First-principles data

Q: What does B3LYP give for rhombohedral sodium indate (NaInO2) (space group R-3m, no. 166)?
A: The formation enthalpy is -1.77 eV atom⁻¹.

Task: estimate the rev-vdW-DF2 result for monoclinic Ba2B6O9(OH)4 (space group P21, no. 4).
Answer: formation enthalpy -2.38 eV atom⁻¹

Task: estimate the HSE result for ZnAs2 (space group P21/c).
Answer: formation enthalpy -0.23 eV atom⁻¹
When ZnAs2 (P21/c) is measured, the formation enthalpy is -73.61 kJ/mol, or -0.2543 eV/atom (emf of a molten-salt cell).

Task: estimate the r²SCAN result for orthorhombic Rb2CuVS4 (space group Fddd, no. 70).
Answer: formation enthalpy -1.22 eV atom⁻¹